DFT results

- InAlO3 in I4/mcm, on the lattice of YAlO3: PBE (remark: without LO-TO splitting) highest zone-center phonon frequency 733 cm-1
- copper (Cu) in Fm-3m: LDA (remark: doubtful) bulk modulus 201 GPa; vs observed: bulk modulus = 140 GPa (293 K, soft)
- boron nitride (BN) in P-6m2: vdW-DF-cx lowest optical phonon at the zone centre (negative if imaginary) 52.66 cm⁻¹
- B1 calcium selenide: r²SCAN volume 26.2 Å³/atom
- BaCuSeF in P4/nmm: WC volume 19.6 Å³/atom
- alpha-beryllium chloride: PBE+D3(BJ) calculated band gap 6.54 eV
- AlMn in Pm-3m: MACE-MPA-0 (machine-learned potential) (remark: not the ground state) formation energy -0.28 eV/atom; vs observed: AlMn (phase not stated): formation enthalpy = -43.4 kJ/mol
- Mo2CoS4 in C2/m, -0.75% biaxial strain in the (010) plane: GFN1-xTB (tight binding) volume 15.9 Å³/atom; vs observed: unstrained Mo2CoS4 (C2/m): volume = 15.82 Å³/atom (diffraction)
- GdCuZn in Imm2: PBE volume 19.5 Å³/atom
- Ta2NbN3 in P-62m, +2% uniaxial strain along [0001]: SevenNet-l3i5 (machine-learned potential) energy relative to the unstrained cell 6.916 meV/atom, uniaxial stress, positive in tension 9.570 GPa
- In3GaTe2S2 in P3m1, -0.75% biaxial strain in the (0001) plane: PBE+D3(BJ) mean electron effective mass 0.10 m_e
- Sr2InVO6 in P4/mmm: PET-OMAD-S (machine-learned potential) (remark: without LO-TO splitting) highest zone-center phonon frequency 819 cm-1
- CdFeCoF6 in C2/c: PBE+U volume 13.6 Å³/atom
- purple plague (AuAl2) in Fm-3m, +0.8% uniaxial strain along [001]: EAM (force field) lowest optical phonon at the zone centre (negative if imaginary) 166.1 cm⁻¹
- zinc-blende AlP in F-43m, -0.8% biaxial strain in the (001) plane: GFN1-xTB (tight binding) energy relative to the unstrained cell 0.890 meV/atom, mean in-plane stress, positive in tension -0.843 GPa
- MoSSe in P-6m2, +0.8% biaxial strain in the (0001) plane: PBE+D3(BJ) lattice constant a 3.236 Å, lattice constant c 12.36 Å, density 6.131 g/cm³, mean distance to the nearest neighbour 2.470 Å, shortest distance from Se to its first shell of neighbours 2.520 Å, longest distance from Se to its first shell of neighbours 2.520 Å
- Li2CdSiTe4 in I-4: r²SCAN volume 31.1 Å³/atom
- Ga2B3P5 in Imm2: LDA calculated band gap 0.30 eV
- ordered Sn0.5Ge0.5O2 in Cmmm, +1% biaxial strain in the (001) plane, other dimensions held: PBE0@PBE calculated band gap 3.27 eV
- Ga3ScAl2N6 in P31m, +0.5% biaxial strain in the (0001) plane: PET-OMat-S (machine-learned potential) volume 11.9 Å³/atom
- Ge2N2O in Cmc21, -3.6% biaxial strain in the (100) plane: HSE06@PBE calculated smallest direct gap 4.290 eV
- VMoS4, 2D slab, on the lattice of NbMoS4: optB86b-vdW work function 6.18 eV
- Pt6Ge2Si in P-6, -1.6% biaxial strain in the (11-20) plane: r²SCAN density of states within about 0.2 eV of the Fermi level 0.185 states/eV per atom, energy relative to the unstrained cell 1.462 meV/atom, mean in-plane stress, positive in tension -1.049 GPa
- ordered Hf0.25Ti0.75N in C2/m, +3% biaxial strain in the (001) plane: PBE density of states within about 0.2 eV of the Fermi level 0.471 states/eV per atom, energy relative to the unstrained cell 28.81 meV/atom, mean in-plane stress, positive in tension 14.44 GPa
- delta′-niobium nitride: PBE volume 10.7 Å³/atom; vs observed: volume = 10.55 Å³/atom (diffraction)
- ordered SnS0.5Se1.5, 2D slab: PBEsol electron affinity 5.33 eV
- Fe2PtNi5 in P4/mmm: LDA density of states within about 0.2 eV of the Fermi level 0.894 states/eV per atom, spin polarisation near the Fermi level -58.90 %, largest spin moment on one atom 2.813 μB
- ordered Sn0.25Ge0.5Si0.25O2 in C2/m, +1% uniaxial strain along [001], other dimensions held: PBE+D3(BJ) calculated smallest direct gap 1.627 eV
- ordered W0.8Mo0.2N in Cm: CHGNet 0.3.0 (machine-learned potential) volume 10.4 Å³/atom
- ordered Ga0.5Al0.5As0.25P0.75 in Fmm2, +1% uniaxial strain along [010]: GFN1-xTB (tight binding) volume 22.1 Å³/atom
- KInHf2Se6 in Amm2: PBEsol formation energy -0.86 eV/atom
- WVS2Se2 in P3m1, +1% biaxial strain in the (0001) plane: PBE+D3(BJ) density of states within about 0.2 eV of the Fermi level 0.248 states/eV per atom, spin polarisation near the Fermi level -51.25 %, largest spin moment on one atom 0.750 μB, energy relative to the unstrained cell 2.567 meV/atom, mean in-plane stress, positive in tension 2.314 GPa